Crystal  Symmetry  measured  Method  Theoretical energy band gap [eV]
barium zincate (BaZnO2)  P3_121, trigonal  -  evGW0  4.73
ScFeLi2O4  Imma, orthorhombic  -  r2SCAN+U  2.13
Sn2HfF8  C2/m, monoclinic  -  HSE06  5.06
lithium cadmium borate (LiCdBO3)  P-6, hexagonal  -  HSE06  3.89
TiTa4S10  R3m  Ti0.2Ta0.8S2 (alloy): band gap 0 eV (a metal, no gap)  r2SCAN+rVV10  0.00
AgGdBaTe3  Cmcm, orthorhombic  -  HSE06  1.43
Mg2GeSiN4  Pmn2_1, orthorhombic  -  G0W0 with spin-orbit coupling  4.56
Cu2HgIn2S5  Cm  -  HSE06  0.80
Ga6Se7  P2_1/m, monoclinic  -  HSE06  0.80
rhombohedral BiBa2SbO6  -  -  r²SCAN  2.32
chalcopyrite magnesium silicon phosphide  I-42d, tetragonal  band gap 2.34 eV (chalcopyrite, UV-vis-NIR transmittance)  an optimally tuned hybrid  2.22
SrNb2O4  Pbcm  -  HSE06  1.89
ZnGa4As4S  R3m  -  HSE06  1.42
Sc8As4S3  C2/m, monoclinic  -  PBEsol  0.00
Cu3MnSi8P12  P1, triclinic  -  HSEsol  0.00
SnTl2Te3  Pnma, orthorhombic  -  r2SCAN+rVV10  0.57